DFT results

Al3PAsSb (No. 8), at a pressure of 1.5 GPa by DFT-PBEsol => V/N 23.5 Å^3/atom
ordered Mg0.125Zn0.875S (No. 156) by DFT (LDA) => V/N 19.4 Å^3/atom
ordered Nb0.5Ta0.5Al (No. 65) by SevenNet-0 (machine-learned potential) => V/N 16.7 Å^3/atom
TiWCoCu (No. 47), +1% uniaxial strain parallel to [001] by OFR2 => V/N 13.1 Å^3/atom
Sc3TaN4 (No. 65) by DFT-r2SCAN => V/N 11.0 Å^3/atom
Sc9Hf2Zr (Immm), -2.25% uniaxial strain along [010] by HSEsol => V/N 23.4 Å^3/atom
NbW4 (No. 87) by optB88-vdW => V/N 16.5 Å^3/atom
TiO (titanium monoxide) (No. 187) by revTPSS => V/N 9.7 Å^3/atom [measured: TiO (Fm-3m): volume = 9.11 Å³/atom (diffraction)]
KLiSeO4 (No. 216) by DFT-HSE06 => V/N 18.6 Å^3/atom
zinc-blende magnesium selenide, under biaxial strain of +2.25% in the (111) plane by DFT-PBEsol => V/N 26.8 Å^3/atom
TaMo (Cmme) by AM05 => V/N 16.3 Å^3/atom
BeCd4Se2Te3 (Cm) by SevenNet-l3i5 (machine-learned potential) => V/N 30.8 Å^3/atom
MgPd2In (Fm-3m) by DFT-HSE06 => V/N 16.7 Å^3/atom
Cu2SnO3 (No. 44) by DFT-PBEsol => V/N 12.8 Å^3/atom
Ga2Al2Te5Se (Cm) by r²SCAN+D3(BJ) => V/N 28.1 Å^3/atom
BaLiSn (No. 194) by DFT-HSE06 => V/N 33.0 Å^3/atom
CuZn2GaTe4 (No. 121), under biaxial strain of -1.6% in the (100) plane by DFT-r2SCAN => V/N 27.5 Å^3/atom
SiSn (Pmma), +1.2% biaxial strain in the (001) plane by vdW-DF-C09 => V/N 27.6 Å^3/atom
W2HfSi2C5 (P3m1) by SCAN+rVV10 => V/N 12.3 Å^3/atom
SrMgOTe (No. 186) by SevenNet-l3i5 (machine-learned potential) => V/N 25.4 Å^3/atom
PtPdSi4 (No. 123), at a pressure of 5 GPa by OFR2 => V/N 15.4 Å^3/atom
LuInNb2O8 (No. 8) by DFT-HSE06 => V/N 14.5 Å^3/atom
Rb2InBiBrCl5 (No. 1) by CAM-B3LYP => V/N 38.0 Å^3/atom
InGa2BSb3P (No. 8) by r²SCAN+SOC => V/N 25.3 Å^3/atom